crystal  space group  system  expt.  theory  calculated energy gap [eV]
rock-salt lanthanum arsenide  Fm-3m, no. 225  -  -  RPBE  0.00
Pd2Pt2GeSi3  Pm, no. 6  -  -  DFT-LDA  0.00
MgZn2O3  P3m1, no. 156  (11-20) face, 8.2 Å slab  MgZn2O3 (alloy, P63mc): band gap 3.99 eV (film, optical transmission)  HSEsol  3.20
CdBiS2Br  C2/m, no. 12  (010) face, 4.0 Å slab  -  HSE06@PBE  3.32
Ga3AlN4  C2/m, no. 12  (010) face, 7.5 Å slab  Ga3AlN4 (alloy, P63mc): band gap 3.95 eV (film, 106 nm, 300 K, spectroscopic ellipsometry)  DFT-LDA  0.00
In3Ga2P3As2  Cm, no. 8  (010) face, 6.2 Å slab  -  GGA-PBE  0.56
Ta4VC5  Immm, no. 71  -  -  GGA-PBE  0.00
TiGeSi2N4O2  P1, no. 1  -  -  HSEsol  4.01
barium chloride  P-62m, no. 189  -  -  HSE06@PBE  5.83
SnGeSb4Te8  C2/m, no. 12  isolated sheet, 1 layer thick  -  HSEsol  0.81
TiVMnFe  P4mm, no. 99  -  -  AM05  0.00
MoSTe  P-3m1, no. 164  -  -  GGA-PBEsol  0.00
IrAgSi2  Pmn21, no. 31  (100) face, 5.4 Å slab  -  rev-vdW-DF2  0.00
CaSn3Se4  Pm-3m  -  -  DFT-LDA  0.00
Sc3Cu2AuSi3  Amm2, no. 38  -  -  DFT-LDA  0.00
InBAsP  Pmn21  (100) surface, 5.5 Å film  -  GLLB-SC  1.16
MgZnO2  P3m1, no. 156  (11-20) face, 6.5 Å slab  Mg0.5Zn0.5O (alloy): band gap 4.5 eV (film)  r2SCAN meta-GGA  2.75
HfNbCN  R3m  (11-20) surface, 6.3 Å film  -  GGA-PBE  0.00
alpha-quartz silica  P3221, no. 154  (0001) face, 9.2 Å slab  bulk SiO2 (quartz, P3121): band gap 9.0 eV (approximate)  HSE06@PBE  5.50
InAlAsBi  R3m, no. 160  (11-20) face, 20.1 Å slab  -  HSEsol  0.59
PbGeO2  Pc, no. 7  isolated sheet, 2 layers thick  -  DFT-LDA  1.90
wurtzite magnesium telluride  -  (10-10) face, 16.0 Å slab  bulk MgTe (β, wurtzite, P63mc): band gap 3.49 eV (direct)  DFT-LDA  2.21
Ga4Te2SeS  Cm  sheet, 1 layer  -  HSE06@PBE  2.22
W2MoSi6  C222, no. 21  -  -  vdW-DF  0.00